{"compound": "LiF(100) [Fm-3m] on a RbPrSe2(10-11) [R-3m] substrate", "method": "r2SCAN+rVV10", "work of separation [J/m²]": 0.211, "shortest nearest-neighbour distance across the interface [Å]": 2.69, "interface dipole potential [eV]": 0.436}
{"compound": "TiB(001) [Pnma]/AlSb(110) [F-43m], lattice match 2", "method": "r2SCAN+rVV10 with HSE06 band edges", "remark": "this method failed a lab check: a barrier's change between two metals on one substrate", "barrier height ΦBn [eV]": 0.994, "barrier height ΦBp [eV]": 0.560}
{"compound": "In(101) [I4/mmm] on a TiO2(110) [P42/mnm] substrate", "method": "r2SCAN+rVV10", "remark": "this method failed a lab check: work of separation", "work of separation [J/m²]": 0.654}
{"compound": "NbN", "space_group": "P-6m2", "method": "r2SCAN", "modulus of elasticity in shear [GPa]": 218, "Young modulus [GPa]": 536, "observed": "NbN (hexagonal epsilon, P63/mmc): shear modulus 201 GPa (ceramic, 300 K, ultrasonic measurements); NbN (ε, hexagonal, P63/mmc): Young's modulus 480 GPa"}
{"compound": "ML MoSe2 in contact with ZrN(100)", "method": "r2SCAN+rVV10", "Wad (unrelaxed) [J/m²]": 1.04, "interlayer distance [Å]": 2.99, "contact work function [eV]": 2.21, "sheet-induced vacuum level shift [eV]": 1.90}
{"compound": "Fm-3m NaCl(110) on P-4m2 AlGaAs2(100) [zincblende (110)], fit 4", "method": "r2SCAN+rVV10 with HSE06 band edges", "ΔEv (film relative to the substrate) [eV]": -4.32, "ΔEc (film relative to the substrate) [eV]": 0.620}
{"compound": "CrSBr(001) [Pmmn] on a TiO2(101) [P42/mnm] substrate", "method": "r2SCAN+rVV10", "work of separation [J/m²]": 0.317, "shortest nearest-neighbour distance across the interface [Å]": 3.13, "interface dipole potential [eV]": -0.679}
{"compound": "KF(100) [Fm-3m] on a SnO(001) [P4/nmm] substrate", "method": "r2SCAN+rVV10", "work of separation [J/m²]": 0.164, "shortest nearest-neighbour distance across the interface [Å]": 3.85, "interface dipole potential [eV]": -0.238}
{"compound": "Pd4InSn", "space_group": "Pmc21, orthorhombic", "method": "r2SCAN", "mass density [g/cm³]": 10.96, "E_hull (compound itself excluded from the hull) [meV atom⁻¹]": -12, "cohesive energy (E_coh) [eV per atom]": 4.24, "total density of states (TDOS) at EF [per eV per atom]": 0.24}
{"compound": "Fm-3m LiI(110) on Fm-3m Li2Se(110), fit 2", "method": "r2SCAN+rVV10 with HSE06 band edges", "ΔEv (film relative to the substrate) [eV]": -0.340, "ΔEc (film relative to the substrate) [eV]": 0.947}
{"compound": "WC on In2AsP(110)", "method": "r2SCAN", "interfacial energy per unit area (γ_int) [J/m²]": 2.15}
{"compound": "AlN(11-20) [P63mc]/Y2MoO6(010) [C2/c] heterointerface", "method": "r2SCAN+rVV10 with HSE06 band edges", "ΔEv (film relative to the substrate) [eV]": 0.607, "ΔEc (film relative to the substrate) [eV]": 2.92}
{"compound": "Pt(111) [Fm-3m] on a MgWO4(110) [P2/c] substrate, lattice match 3", "method": "r2SCAN+rVV10", "shortest nearest-neighbour distance across the interface [Å]": 2.07, "interface dipole potential [eV]": 0.617}
{"compound": "Fm-3m CdO(100) on P-4m2 Ga2AsP(100) [zincblende (110)]", "method": "r2SCAN+rVV10", "work of separation [J/m²]": 0.883, "shortest nearest-neighbour distance across the interface [Å]": 1.90, "interface dipole potential [eV]": -1.36}
{"compound": "Fm-3m SrSe(100) on Pnnm In4Te3(010)", "method": "r2SCAN+rVV10 with HSE06 band edges", "ΔEv (film relative to the substrate) [eV]": -1.24, "ΔEc (film relative to the substrate) [eV]": 1.23}
{"compound": "Pt3Sn(111) in contact with LiF(001)", "method": "r2SCAN+rVV10", "interfacial distance [Å]": 2.79}
{"compound": "VTc(100) [Pm-3m] on a BaSnO3(100) [Pm-3m] substrate", "method": "r2SCAN+rVV10", "remark": "this method failed a lab check: work of separation", "work of separation [J/m²]": 3.82}
{"compound": "P63/mmc Tc(10-11) on P63mc AlN(11-20)", "method": "r2SCAN+rVV10", "shortest nearest-neighbour distance across the interface [Å]": 2.03, "interface dipole potential [eV]": 0.744}
{"compound": "monolayer WSSe (S side down) on Td-WTe2", "method": "r2SCAN+rVV10 with HSE06 band edges", "remark": "this method failed a lab check: a barrier's change between two contacts, against spectra", "barrier height ΦBn [eV]": 0.570, "barrier height ΦBp [eV]": 1.36}
{"compound": "PbY2TiTa2O12", "space_group": "P-1, triclinic", "method": "r2SCAN", "mean atomic volume [Å^3/atom]": 12}
{"compound": "Hf5ZnB8", "space_group": "Pmma", "method": "r2SCAN", "mean atomic volume [Å^3/atom]": 11}
{"compound": "SrS(100) [Fm-3m] on a Te(10-10) [P3121] substrate", "method": "r2SCAN+rVV10", "work of separation [J/m²]": 0.337, "shortest nearest-neighbour distance across the interface [Å]": 3.26, "interface dipole potential [eV]": -0.491}
{"compound": "LaCuSn", "space_group": "P63/mmc, hexagonal", "method": "r2SCAN+rVV10", "mass density [g/cm³]": 7.17, "cohesive energy (E_coh) [eV per atom]": 4.62, "total density of states (TDOS) at EF [per eV per atom]": 0.169}
{"compound": "WS2 on WSeS", "method": "r2SCAN+rVV10 with HSE06 band edges", "ΔEc (top layer relative to the bottom layer) [eV]": 0.195}
{"compound": "Fm-3m Li2Se(110) on I4mm Pb2ZrTiO6(110) [perovskite (100)]", "method": "r2SCAN+rVV10", "work of separation [J/m²]": 0.986, "shortest nearest-neighbour distance across the interface [Å]": 1.99, "interface dipole potential [eV]": 1.10}
{"compound": "Fm-3m YH2(111) on P63mc AlN(10-10)", "method": "r2SCAN+rVV10", "remark": "this method failed a lab check: work of separation", "work of separation [J/m²]": 1.61}
{"compound": "Cmcm TiSi2(010) on Fm-3m Cu(100)", "method": "r2SCAN+rVV10", "work of separation [J/m²]": 4.10, "shortest nearest-neighbour distance across the interface [Å]": 2.39, "work function of the film minus that of the substrate [eV]": -0.379}
{"compound": "Sc3AlO", "space_group": "Pm-3m", "method": "r2SCAN", "magnetization M [Bohr magnetons per atom]": 0.0}
{"compound": "ZrO2(100) [P42/nmc]/MnO2(100) [P42/mnm] heterointerface", "method": "r2SCAN+rVV10 with HSE06 band edges", "ΔEv (film relative to the substrate) [eV]": 0.256, "ΔEc (film relative to the substrate) [eV]": 4.17}
{"compound": "SiO2", "space_group": "Pna21, orthorhombic", "method": "r2SCAN", "magnetization M [Bohr magnetons per atom]": 0.0}
{"compound": "ZrSe2 on Mo0.5W0.5Te2", "method": "r2SCAN+rVV10 with HSE06 band edges", "remark": "unreliable, as it has next to no gap", "ΔEc (top layer relative to the bottom layer) [eV]": -1.13}
{"compound": "C(100) [Fd-3m]/Ba3SiO5(001) [I4/mcm] heterointerface", "method": "r2SCAN+rVV10 with HSE06 band edges", "ΔEv (film relative to the substrate) [eV]": 0.489, "ΔEc (film relative to the substrate) [eV]": 0.854}